{"formula": "rhombohedral AgRbSn2O3", "sg": "R-3m", "xc": "MACE-MPA-0 (machine-learned potential)", "lowest optical phonon at the zone centre (negative if imaginary) [cm⁻¹]": -161.1}
{"formula": "trigonal CsCaSbCl6", "sg": "P312", "xc": "DFT-r2SCAN", "computed band gap [eV]": 3.88}
{"formula": "anticotunnite Li2O", "case": "at 16 gigapascals", "experiment": "Li2O (Fm-3m) at ambient pressure: volume = 8.22 Å³/atom (diffraction)", "xc": "DFT-r2SCAN", "volume [Å³ per atom]": 6.6}
{"formula": "Sc5Ge3", "sg": "P63/mcm", "case": "+1.5% biaxial strain in the (0001) plane", "xc": "DFT-r2SCAN", "volume [Å³ per atom]": 20.6}
{"formula": "bcc Sn", "xc": "DFT (LDA)", "density of states within about 0.2 eV of the Fermi level [states/eV per atom]": 0.593, "mean Fermi velocity [10⁵ m/s]": 14.36}
{"formula": "tetragonal NiSiP2", "sg": "P-4m2", "xc": "GAM", "elastic Debye temperature [K]": 485.9}
{"formula": "KAgH3", "sg": "I4/mmm", "xc": "WC", "volume [Å³ per atom]": 12.5}
{"formula": "2H-ScCuO2", "sg": "P63/mmc", "case": "sheared by +1.2% between the [1-100] and [11-20] axes", "xc": "DFT-r2SCAN", "energy relative to the unstrained cell [meV/atom]": 0.438, "shear stress [GPa]": 0.908}
{"formula": "CsCl-type LaSb", "sg": "Pm-3m", "xc": "vdW-DF", "density of states within about 0.2 eV of the Fermi level [states/eV per atom]": 0.766, "mean Fermi velocity [10⁵ m/s]": 3.331}
{"formula": "hexagonal CoNi7", "sg": "P-6m2", "xc": "DFT (LDA)", "bulk modulus [GPa]": 255}
{"formula": "C6H2Cl2O4", "sg": "P21/c", "case": "at 1.5 GPa", "xc": "HSE06+D3(BJ)", "computed smallest direct gap [eV]": 1.924, "hole mass (harmonic mean over directions) [m_e]": 2.559}
{"formula": "monoclinic Mg6Pd4ZnCdSi4", "sg": "Cm", "xc": "DFT (LDA)", "density of states within about 0.4 eV of the Fermi level [states/eV per atom]": 0.275}